1. rock-salt ThAs: DFT (r2SCAN) cell parameter a 6.013 angstrom, density 9.380 g/cc, average nearest-neighbor distance 3.006 angstrom, mean Th–neighbor distance (6 nearest neighbors) 3.006 angstrom [lab value: a = 5.978 Å (NaCl type)]
2. hexagonal Zr2TiNb3 [P-6m2, No. 187]: optB88-vdW (remark: doubtful: it includes the strain energy of another functional's geometry) E_f 0.19 eV per atom
3. rhombohedral Al4P2AsSb (11-20) surface [R3m, No. 160], 4.1-Å-thick slab: hybrid DFT (HSE06) ionization potential (IP) 6.11 eV
4. cubic Ti3Sn (1 1 1) surface [Pm-3m, No. 221], 4.8-Å-thick slab: revPBE work function Φ 3.75 eV
5. tetragonal SrWO4, neutral W vacancy defect (VW), 24-site supercell: DFT-PBEsol total magnetic moment per cell 6 Bohr magnetons
6. SiGe [P3m1], (11-20) surface, 4.0 Å film, hydrogen-capped: DFT (r2SCAN) computed smallest direct gap 2.409 eV
7. full-Heusler Co2MnGa, neutral Co on the Ga site (CoGa), 32-site supercell: DFT-PBEsol mean radial shift ⟨Δr⟩ of the defect's first neighbours (negative if inward) -0.057 angstrom, maximum host-atom displacement 0.057 angstrom
8. hexagonal ZrNbN2 [P-6m2, No. 187]: DFT-PBE average DOS within approximately ±0.4 eV of the Fermi level 0.382 states/eV per atom
9. orthorhombic CaMgF4 (0 1 0) surface [Cmmm, No. 65], 3.6-Å-thick slab: PBE+D3 surface energy per unit area 0.82 J/m²
10. LiCd, (111)-cut slab, t ≈ 8 Å, outermost Cd atoms replaced with In: DFT-PBEsol average nearest-neighbor distance 2.833 angstrom, vertical height h between the lowest and highest atoms 6.712 angstrom, dNN between a substituted site and the rest of the film 2.856 angstrom
11. Al5P4As [I-4], Te substituting for As, 1 in 4: DFT-PBE computed widest band gap in the vicinity of the Fermi level 1.485 eV, computed energy gap between occupied and unoccupied states 0.000 eV
12. ε-FeSi (0 0 1) surface [P213, No. 198], 11.1-Å-thick slab: rSCAN (remark: doubtful) work function Φ 4.67 eV
13. vacancy-ordered double perovskite Cs2PtBr6 (1 1 0) surface, 11.3-Å-thick slab: PET-OMat-S (machine-learned potential) surface energy per unit area 0.06 J/m²
14. monoclinic ZrPtS2Se2 [Pm, No. 6], isolated sheet, 1L: PET-MAD-S 1.6+D3(BJ) (machine-learned potential) E_f -0.93 eV per atom
15. trigonal IrAsI [P3m1, No. 156]: optB88-vdW E_f -0.09 eV per atom
16. orthorhombic Nb2AsP (0 1 0) surface [Imm2, No. 44], 6.8-Å-thick slab: DFT-PBE average DOS within approximately ±0.2 eV of the Fermi level 0.585 states/eV per atom
17. Zr2Sn2S5Se3 [Cm], P substituting for S (site 2 of 3), 1 in 10: DFT (r2SCAN) ΔE_sub 2.58 eV
18. triclinic TiNbS4 [P-1, No. 2]: PBE+D3(BJ) average DOS within approximately ±0.4 eV of the Fermi level 0.425 states/eV per atom
19. trigonal NbWC (11-20) surface [P3m1, No. 156], 6.2-Å-thick slab: DFT (LDA) (remark: doubtful: it includes the strain energy of another functional's geometry) surface energy per unit area 3.93 J/m²
20. WC-type MoC (11-20) surface, 7.3-Å-thick slab: DFT-PBEsol average DOS within approximately ±0.2 eV of the Fermi level 0.462 states/eV per atom
21. monoclinic GeSi5N8 [Pm, No. 6], neutral Ge on the Si site (GeSi) (site 4 of 5), 28-atom simulation cell, with respect to the elemental phases: DFT (r2SCAN) E_form 2.67 eV
22. cubic CsKO (1 1 0) surface [F-43m, No. 216], 4.7-Å-thick slab: DFT (LDA) average nearest-neighbor distance 2.536 angstrom, slab thickness between the outermost nuclei 3.044 angstrom, smallest interatomic separation 2.474 angstrom
23. NbW3 [Fm-3m]: PET-MAD-S 1.6 (machine-learned potential) transverse acoustic velocity vT in polycrystalline form 2.493 km s⁻¹, elastic Debye temperature θD 325.4 K
24. NiBr2 [R-3m]: r2SCAN+rVV10 computed widest band gap in the vicinity of the Fermi level 1.582 eV, computed energy gap between occupied and unoccupied states 1.582 eV [lab value: band gap 3.5 eV (single crystal, 100 K, photoconductivity)]